Calculated properties

| crystal | symmetry | system | functional | remark | result | expt. |
|---|---|---|---|---|---|---|
| zirconium tungsten carbide (ZrWC) | #132 | - | DFT (PBEsol) | - | density 12.17 g/cm³; mean distance to the nearest neighbour 2.407 Å; lattice constant a 5.521 Å; lattice constant c 5.140 Å | - |
| Pb2Zn2S3Se | #156 | - | r2SCAN meta-GGA | - | density 5.538 g/cm³; mean distance to the nearest neighbour 2.524 Å; lattice constant a 3.979 Å; lattice constant c 15.75 Å; mean distance from the Pb site to its 4 nearest neighbours 2.858 Å | - |
| NaCsGeCl6 | F-43m | - | DFT (PBEsol) | - | density 2.755 g/cm³; mean distance to the nearest neighbour 2.507 Å; lattice constant a 10.21 Å; mean distance from the Cl site to its first shell of neighbours 2.307 Å | - |
| HfSiCSn | #156 | - | rVV10 | - | density 7.630 g/cm³; mean distance to the nearest neighbour 2.289 Å; lattice constant a 3.250 Å; lattice constant c 24.07 Å; mean distance from the Hf site to its first shell of neighbours 3.042 Å | - |
| AlInN2 | P4/mmm | - | DFT (PBEsol) | - | density 6.574 g/cm³; mean distance to the nearest neighbour 2.205 Å; lattice constant a 3.119 Å; lattice constant c 4.410 Å; mean distance from the Al site to its 6 nearest neighbours 2.205 Å | - |
| InAlAsSb | #25 | - | DFT (PBE) | - | density 4.754 g/cm³; mean distance to the nearest neighbour 2.648 Å; lattice constant a 4.358 Å; lattice constant b 4.383 Å; lattice constant c 12.38 Å; mean distance from the Al site to its 4 nearest neighbours 2.584 Å | - |
| manganese titanium phosphide (MnTiP2) | #164 | - | DFT (PBE) | - | density 4.742 g/cm³; mean distance to the nearest neighbour 2.401 Å; lattice constant a 3.403 Å; lattice constant c 5.752 Å; mean distance from the Ti site to its 6 nearest neighbours 2.509 Å | - |
| intermetallic SrMg2Bi2 | #164 | - | r2SCAN meta-GGA | - | density 5.752 g/cm³; mean distance to the nearest neighbour 3.038 Å; lattice constant a 4.809 Å; lattice constant c 7.989 Å; mean distance from the Sr site to its 6 nearest neighbours 3.443 Å | - |
| wurtzite InAs | #186 | - | DFT (PBEsol) | - | density 5.576 g/cm³; mean distance to the nearest neighbour 2.636 Å; lattice constant a 4.298 Å; lattice constant c 7.063 Å; mean distance from the In site to its 4 nearest neighbours 2.638 Å | a = 4.274 Å (wurtzite); InAs (zincblende, F-43m): density 5.667 g/cm³ |
| Li2H2OTe | #6 | - | PBE+D3(BJ) | - | density 3.480 g/cm³; mean distance to the nearest neighbour 1.572 Å; lattice constant a 4.014 Å; lattice constant b 4.064 Å; lattice constant c 4.665 Å; β of the conventional cell 90.17 ° | - |
| CoAgAl2 | P4/mmm | - | DFT (PBE) | not the ground state | density 6.525 g/cm³; mean distance to the nearest neighbour 2.633 Å; lattice constant a 4.272 Å; lattice constant c 3.078 Å; mean distance from the Ag site to its 8 nearest neighbours 2.633 Å | - |
| WN | P63mc | - | DFT (PBE) | - | density 13.80 g/cm³; mean distance to the nearest neighbour 2.006 Å; lattice constant a 2.915 Å; lattice constant c 6.471 Å; shortest distance from W to another atom 2.006 Å | WN (hexagonal, P-6m2): density 15940 kg/m³ |
| B82 Ni2In | - | - | DFT (PBEsol) | - | density 9.545 g/cm³; mean distance to the nearest neighbour 2.497 Å; lattice constant a 4.250 Å; lattice constant c 5.165 Å; mean distance from the In site to its 11 nearest neighbours 2.651 Å | a = 4.18, c = 5.15 Å (NiAs type, composition may deviate from nominal) |
| sodium tantalum niobium oxide (Na2TaNbO6) | #5 | - | DFT (PBE) | - | density 4.937 g/cm³; mean distance to the nearest neighbour 2.052 Å; lattice constant a 5.207 Å; lattice constant b 9.726 Å; lattice constant c 5.638 Å; β of the conventional cell 101.6 ° | - |
| barium yttrium copper oxide (BaY2CuO5) | #71 | - | DFT (PBEsol) | - | density 6.291 g/cm³; mean distance to the nearest neighbour 2.212 Å; lattice constant a 3.659 Å; lattice constant b 5.734 Å; lattice constant c 11.54 Å; mean distance from the Cu site to its 2 nearest neighbours 1.830 Å | BaY2CuO5 (orthorhombic, Pnma): density 6.197 g/cm³ |
| AgSbNCl | #160 | - | rev-vdW-DF2 | - | density 6.224 g/cm³; mean distance to the nearest neighbour 2.458 Å; lattice constant a 3.479 Å; lattice constant c 21.31 Å; mean distance from the Sb site to its 3 nearest neighbours 2.249 Å | - |
| ruthenium antimonide (RuSb4) | #14 | - | r2SCAN meta-GGA | - | density 7.679 g/cm³; mean distance to the nearest neighbour 2.681 Å; lattice constant a 5.699 Å; lattice constant b 5.656 Å; lattice constant c 8.025 Å; β of the conventional cell 100.5 ° | - |
| lead mercury sulfide (PbHg5S6) | #6 | - | DFT (PBE) | - | density 6.896 g/cm³; mean distance to the nearest neighbour 2.606 Å; lattice constant a 7.324 Å; lattice constant b 4.285 Å; lattice constant c 10.76 Å; β of the conventional cell 91.00 ° | - |
| zirconium niobium nitride (ZrNbN2) | #166 | - | r2SCAN meta-GGA | - | density 7.751 g/cm³; mean distance to the nearest neighbour 2.245 Å | - |
| manganese palladium antimonide (MnPd2Sb) | #123 | P4/mmm order with 33% unlike pairs | DFT (PBE) | - | density 9.428 g/cm³; mean distance to the nearest neighbour 2.794 Å | - |
| potassium chromium oxide (KCrO2) | #166 | - | DFT (PBEsol) | not the ground state | density 4.312 g/cm³; mean distance to the nearest neighbour 2.173 Å; lattice constant a 3.055 Å; lattice constant c 17.59 Å; mean distance from the Cr site to its 6 nearest neighbours 2.024 Å | a = 3.044, c = 17.892 Å (diffraction) |
| In2BAlN4 | I-42m | - | DFT (PBE) | - | density 5.816 g/cm³; mean distance to the nearest neighbour 1.809 Å; lattice constant a 4.467 Å; lattice constant c 9.256 Å; mean distance from the B site to its 4 nearest neighbours 1.642 Å | - |
| AgAl | R-3m | - | DFT (PBEsol) | - | density 6.909 g/cm³; mean distance to the nearest neighbour 2.769 Å; lattice constant a 2.918 Å; lattice constant c 13.18 Å; mean distance from the Ag site to its 12 nearest neighbours 2.844 Å | - |
| cubic GaAs | - | -3% biaxial strain in the (001) plane | DFT (PBEsol) | - | density 5.484 g/cm³; mean distance to the nearest neighbour 2.425 Å; shortest distance from As to its first shell of neighbours 2.425 Å; longest distance from As to its first shell of neighbours 2.425 Å; strain normal to the (001) plane 2.658 % | unstrained GaAs (sphalerite, F-43m): density 5318 kg/m³ |